DFT results

La<sub>6</sub>SbTe<sub>3</sub>S<sub>2</sub> (space group C2/m); GGA-PBEsol; calculated band gap: 0.00 eV
V<sub>3</sub>Ag<sub>4</sub> (space group Fmmm); GGA-PBEsol; calculated band gap: 0.00 eV
NbWSe<sub>4</sub> (space group Cm); optB88-vdW; calculated band gap: 0.00 eV
Nb3Au (space group P4/mmm), (110) surface, 7.1 Å film; HISS; calculated band gap: 0.00 eV; vs experiment: bulk Nb3Au (Pm-3n): band gap = 0 eV (a metal, no gap)
K2PdF3Br (space group Amm2), (010) surface, 19.8 Å film; HSE; calculated band gap: 2.57 eV
zirconium disulphide (space group R-3m); HSE06+D3; calculated band gap: 1.77 eV; vs experiment: ZrS2 (1T, P-3m1): band gap = 1.68 eV
Fe<sub>5</sub>CoNi<sub>4</sub> (space group P4/m), (1 1 0) face, 7.9 Å film; HISS; calculated band gap: 0.00 eV
Ca<sub>3</sub>Zn<sub>2</sub>As<sub>4</sub> (space group C2/m); HSE; calculated band gap: 0.00 eV
NbV<sub>2</sub>Ga<sub>2</sub> (space group C2/m); GGA-PBEsol; calculated band gap: 0.00 eV
ScNiC<sub>2</sub>, thin (100)-oriented layer, about 8 Å thick, with Co for the outermost Ni; HISS; calculated band gap: 0.00 eV
magnesium orthogermanate (space group R-3); DD-RSH-CAM+SOC; calculated band gap: 7.90 eV; vs experiment: Mg2GeO4 (spinel, Fd-3m): optical gap = 5.1 eV (film, spectroscopic ellipsometry)
MgAg<sub>2</sub>GeO<sub>4</sub> (space group I-4), (1 0 0) face, 10.0 Å film; HSE; calculated band gap: 2.06 eV
U<sub>2</sub>TlSe<sub>6</sub> (space group Immm); HSE; calculated band gap: 0.00 eV
Sr<sub>2</sub>Cu (space group I4/mmm); r²SCAN+D3(BJ); calculated band gap: 0.00 eV
HgBiAs (space group P3m1), (11-20) face, 10.2 Å film; HISS+SOC; calculated band gap: 0.56 eV
SnTe<sub>5</sub> (space group P2/m), (1 0 0) face, 16.4 Å film; DFT-LDA; calculated band gap: 0.00 eV